Benchmark for A-Nd2O3

Formation energy. In the lab it is -1808 kJ/mol, or -3.748 eV/atom (formation enthalpy, powder, 298 K, solution calorimetry) and -1810 kJ/mol, or -3.75 eV/atom (formation enthalpy, A-type hexagonal, 298 K). Calculations give -3.372 eV/atom with SevenNet-0 (machine-learned potential), -3.435 eV/atom with HSE, -3.672 eV/atom with r2SCAN+rVV10, -3.689 eV/atom with r2SCAN0, -3.632 eV/atom with r²SCAN and -3.414 eV/atom with GGA-PBEsol.

Density. Measurements give 7.24 g/cm³ (hexagonal, 298 K) and 7.28 g/cm³ (hexagonal, theoretical density). Calculations give 7.3 g/cm³ with r2SCAN0, 7.29 g/cm³ with r2SCAN+rVV10, 7.22 g/cm³ with r²SCAN, 7.25 g/cm³ with HSE and 7.714 g/cm³ with GGA-PBEsol.

Band gap. Experiment gives 4.8 eV (optical spectra) and 4.4 eV. Calculations give 0.00 eV with GGA-PBE, 0.00 eV with DFT-LDA, 0.00 eV with r²SCAN and 0.00 eV with GGA-PBEsol.

Lattice constant a. In the lab it is 3.84 Å (La2O3 type (D5_2), high-temperature form), 3.829 Å (hexagonal A-type), 3.831 Å (hexagonal, X-ray diffraction) and 3.82 Å (La2O3 type). Calculations give 3.754 Å with GGA-PBEsol.

Lattice constant c. In the lab it is 5.998 Å (hexagonal, X-ray diffraction) and 6.003 Å (La2O3 type). Calculations give 5.917 Å with GGA-PBEsol.

Bulk modulus. In the lab it is 136 GPa (powder, high-pressure equation of state). Calculations give 135 GPa with r²SCAN and 139 GPa with r2SCAN+rVV10.